O<sub>2</sub>Pb [Pnma], Na-on-Pb substitution, 1 in every 8 substituted by r2SCAN meta-GGA -> lattice constant a 8.064 Å, lattice constant b 3.555 Å, lattice constant c 5.536 Å, mean distance from the doped site to its 7 nearest neighbours 2.391 Å, change in volume per atom -0.795 %
FeNiO<sub>6</sub>Sr<sub>2</sub> [Fm-3m], neutral Fe-site vacancy, cell size N<sub>atoms</sub> = 40 by r²SCAN+rVV10 (remark: doubtful) -> net spin moment of the cell 17.55 μB
TiCrP8 [C2] by MACE-MPA-0 (machine-learned potential) -> bulk modulus 94 GPa
Mg<sub>2</sub>N<sub>3</sub>Ta [C2/c] by BLYP (remark: doubtful: it includes the strain energy of another functional's geometry) -> energy of formation -1.23 eV/atom
Cu<sub>3</sub>Sn [I4/mmm], (100) surface, film thickness 7.7 Å by HSE06 hybrid DFT -> theoretical band gap 0.00 eV; vs observed: bulk Cu3Sn (Cmcm): band gap = 0 eV (metallic, no gap)
Cl<sub>5</sub>FTcTl<sub>2</sub> [I4mm] by DFT (PBEsol) -> volume 23.9 Å³/atom
ZrGe [Cmcm] by r2SCAN meta-GGA -> energy of formation -0.87 eV/atom
Pd<sub>2</sub>VZn [P4/mmm], neutral vanadium-site vacancy, 32-atom host supercell, chemical potentials taken from the elemental phases by DFT (PBEsol) -> defect formation energy 2.25 eV
Al<sub>3</sub>Ca<sub>3</sub>Ge<sub>2</sub>Zn [P-62m], (10-10) surface, film thickness 18.1 Å by r2SCAN meta-GGA -> surface energy 0.95 J/m2
OPb<sub>2</sub>Ti<sub>6</sub> [P-3m1], (10-10) surface, film thickness 15.4 Å by r2SCAN meta-GGA -> theoretical band gap 0.00 eV
bct Sn [I4/mmm], (001) surface, film thickness 21.9 Å by optB86b-vdW (remark: doubtful: it includes the strain energy of another functional's geometry) -> surface energy 0.58 J/m2; vs observed: Sn (I41/amd): mean surface energy = 0.68 J/m² (solid at melting point)
Al<sub>2</sub>CIn [P6<sub>3</sub>/mmc], (10-10) surface, film thickness 8.1 Å by r2SCAN meta-GGA -> surface energy 1.00 J/m2